When O5Ta2 (space group Cmmm) (+4.5% shear strain between [001] and [100]) is calculated with DFT-PBEsol (remark: without LO-TO splitting), the highest Γ-point phonon frequency is 855 cm⁻¹.
When MgLaNi2Bi2 (space group P-3m1) is calculated with DFT-r2SCAN, the volume is 21.6 Å^3/atom.
When AuC2Nb4Zn (space group P-6m2) (on the lattice of Nb4AuAlC2) is calculated with DFT (LDA), the density of states N(E) averaged over approximately EF ± 0.2 eV is 0.517 states/eV per atom.
We ran DFT-HSE06 on AlAsGa6Sb6 (space group Imm2) (+1% uniaxial strain along [100]) and found that its length of lattice vector a is 4.339 Å, its lattice parameter b is 30.08 Å, its length of lattice vector c is 6.046 Å, its crystal density is 5.264 g cm⁻³, its mean nearest-neighbour (NN) spacing is 2.608 Å and its shortest Al–neighbor distance in the first coordination shell is 2.548 Å.
When BaCuGaZn (space group R3m) is calculated with DFT-PBEsol (remark: without LO-TO splitting), the highest Γ-point phonon frequency is 211 cm⁻¹.
Experimentally, unstrained ILiO3 (P63) has a band gap of 4.37 eV (room-temperature experimental gap). We ran SCAN+rVV10 on ILiO3 (space group P63) (+1.6% biaxial strain in the (0001) plane) (remark: doubtful: the cell isn't fully relaxed) and found that its calculated band gap is 3.94 eV.
We ran PBEsol0 on Cs2Al2N2S (space group C2/m) and found that its calculated minimum direct band gap is 3.103 eV.
When Sn2SSeTe2 (space group C2) is calculated with DFT-PBEsol, the formation energy from the elements is -0.18 eV/atom.